With GGA-PBEsol, we obtain for MoNi3 [Pmmn] a wavenumber of the lowest-lying optical phonon at the Brillouin zone centre (negative if imaginary) of 144.8 1/cm.
Calculations on Y2ZrN3 [P-3m1] with PET-OMAD-S (machine-learned potential) yield a wavenumber of the lowest-lying optical phonon at the Brillouin zone centre (negative if imaginary) of 138.0 1/cm.
With GGA-PBEsol, we obtain for Cs2CdZnP2 [P-6m2] a wavenumber of the lowest-lying optical phonon at the Brillouin zone centre (negative if imaginary) of 42.69 1/cm.
With rVV10, we obtain for MoZr3STe7 [P3m1] a wavenumber of the lowest-lying optical phonon at the Brillouin zone centre (negative if imaginary) of 16.81 1/cm.
With PET-OMat-S (machine-learned potential), we obtain for BaSr2ZrAl2O9 [P-3m1] (-0.5% biaxial strain in the (0001) plane) a wavenumber of the lowest-lying optical phonon at the Brillouin zone centre (negative if imaginary) of 97.94 1/cm.
Calculations on LiO8 [F222] with SevenNet-l3i5 (machine-learned potential) yield a wavenumber of the lowest-lying optical phonon at the Brillouin zone centre (negative if imaginary) of -167.5 1/cm.
With GGA-PBEsol, we obtain for Nb2IrZn [P4/mmm] a wavenumber of the lowest-lying optical phonon at the Brillouin zone centre (negative if imaginary) of 120.7 1/cm, a ρ_ph(300 K) in the ab plane of 23.50 μΩ cm, a ρ_ph(300 K) along c of 42.63 μΩ cm, a λ_ep of 0.881 and a 300 K electron mean free path of 3.529 nm.
Calculations on rock-salt PbS (-1% equibiaxial strain in (111)) with GGA-PBEsol yield a wavenumber of the lowest-lying optical phonon at the Brillouin zone centre (negative if imaginary) of 71.06 1/cm.
With Stillinger-Weber (force field), we obtain for Cd2Hg2ZnSe5 [R3m] a wavenumber of the lowest-lying optical phonon at the Brillouin zone centre (negative if imaginary) of 29.43 1/cm.
With LDA, we obtain for Tl2HgSiSe4 [I-42m] (+3.6% shear strain between [110] and [001]) a wavenumber of the lowest-lying optical phonon at the Brillouin zone centre (negative if imaginary) of 23.13 1/cm.
With HSE, we obtain for Cu4S3O [I-42m] (at 2.5 GPa) a wavenumber of the lowest-lying optical phonon at the Brillouin zone centre (negative if imaginary) of 101.7 1/cm.
Calculations on Y2N [I41/amd] with r²SCAN yield a wavenumber of the lowest-lying optical phonon at the Brillouin zone centre (negative if imaginary) of 129.8 1/cm.
With HSE, we obtain for wolframite-type ScTaO4 (+1.5% equibiaxial strain in (010)) a wavenumber of the lowest-lying optical phonon at the Brillouin zone centre (negative if imaginary) of 114.8 1/cm.
Calculations on sphalerite-type CdSe (+3% axial strain in the [110] direction) with N12 yield a wavenumber of the lowest-lying optical phonon at the Brillouin zone centre (negative if imaginary) of 156.3 1/cm.
Calculations on Sn9Si [R3m] (+2% equibiaxial strain in (0001)) with r²SCAN yield a wavenumber of the lowest-lying optical phonon at the Brillouin zone centre (negative if imaginary) of 28.33 1/cm.
With HSE, we obtain for BaSrF2 [R-3m] ((0001) biaxial strain, ε_∥ = +3%, ε_⊥ = 0) a wavenumber of the lowest-lying optical phonon at the Brillouin zone centre (negative if imaginary) of 67.40 1/cm.
Calculations on chalcopyrite CuGaS2 ((001) biaxial strain, ε_∥ = +1.5%, ε_⊥ = 0) with GGA-PBEsol yield a wavenumber of the lowest-lying optical phonon at the Brillouin zone centre (negative if imaginary) of 83.98 1/cm.
Calculations on V4CrFe [P4/mmm] (-1% biaxial strain in the (001) plane) with r²SCAN yield a wavenumber of the lowest-lying optical phonon at the Brillouin zone centre (negative if imaginary) of 120.1 1/cm.
With SevenNet-0 (machine-learned potential), we obtain for HfMoWC2 [R3m] a wavenumber of the lowest-lying optical phonon at the Brillouin zone centre (negative if imaginary) of 78.00 1/cm.
Calculations on Pt2SSe [P-4m2] (uniaxially strained by -3% along [110], zero transverse strain) with r²SCAN yield a wavenumber of the lowest-lying optical phonon at the Brillouin zone centre (negative if imaginary) of 99.36 1/cm.
With HSEsol, we obtain for marcasite-type RuN2 a wavenumber of the lowest-lying optical phonon at the Brillouin zone centre (negative if imaginary) of 195.2 1/cm.
With GGA-PBEsol, we obtain for Ba2LaSbO6 [R-3] a wavenumber of the lowest-lying optical phonon at the Brillouin zone centre (negative if imaginary) of 35.78 1/cm, a mean clamped-ion dielectric constant of 4.411, an orientationally averaged refractive index in the long-wavelength limit of 2.100 and a refractive index difference n_e − n_o of -0.029.
With GGA-PBEsol, we obtain for Mg2In3GaO8 [R-3m] (-1.2% equibiaxial strain in (11-20)) a wavenumber of the lowest-lying optical phonon at the Brillouin zone centre (negative if imaginary) of 84.60 1/cm, a mean clamped-ion dielectric constant of 3.988 and an orientationally averaged refractive index in the long-wavelength limit of 1.997.
With GGA-PBEsol, we obtain for PdPtF6 [R-3] a wavenumber of the lowest-lying optical phonon at the Brillouin zone centre (negative if imaginary) of 96.07 1/cm.
Calculations on PdAl [P213] (+1.5% shear strain between [110] and [001]) with r²SCAN yield a wavenumber of the lowest-lying optical phonon at the Brillouin zone centre (negative if imaginary) of 131.4 1/cm.
With GGA-PBEsol, we obtain for InGaNAs [R3m] a wavenumber of the lowest-lying optical phonon at the Brillouin zone centre (negative if imaginary) of 31.86 1/cm.
Calculations on half-Heusler TaFeSb with r²SCAN yield a wavenumber of the lowest-lying optical phonon at the Brillouin zone centre (negative if imaginary) of 181.9 1/cm, a directionally averaged lattice thermal conductivity κ_L at room temperature of 30.84 W m⁻¹ K⁻¹ and an average κ_L at room temperature (isotopically pure) of 31.14 W m⁻¹ K⁻¹. As measured, it has a thermal conductivity of 8.8 W/(m K) (polycrystal, 295 K, laser flash).
Calculations on ZnGeO3 [Amm2] (+2.4% axial strain in the [010] direction) with r²SCAN yield a wavenumber of the lowest-lying optical phonon at the Brillouin zone centre (negative if imaginary) of 81.48 1/cm, a mean clamped-ion dielectric constant of 3.134 and an orientationally averaged refractive index in the long-wavelength limit of 1.770.
With r²SCAN, we obtain for Mn2AlB2 MAB phase (+2% axial strain in the [100] direction) a wavenumber of the lowest-lying optical phonon at the Brillouin zone centre (negative if imaginary) of 229.2 1/cm.
With r²SCAN, we obtain for InBiTe2 [R3m] a wavenumber of the lowest-lying optical phonon at the Brillouin zone centre (negative if imaginary) of 47.86 1/cm, a directionally averaged lattice thermal conductivity κ_L at room temperature of 0.712 W m⁻¹ K⁻¹, a lattice thermal conductivity perpendicular to the c axis at room temperature of 0.904 W m⁻¹ K⁻¹ and an average κ_L at room temperature (isotopically pure) of 0.713 W m⁻¹ K⁻¹.
Calculations on TaRu5 [Cmmm] with HSE yield a wavenumber of the lowest-lying optical phonon at the Brillouin zone centre (negative if imaginary) of 95.19 1/cm.
With MACE-MPA-0 (machine-learned potential), we obtain for BaSrCa2P2O [I4mm] (-0.5% axial strain in the [001] direction) a wavenumber of the lowest-lying optical phonon at the Brillouin zone centre (negative if imaginary) of 76.25 1/cm.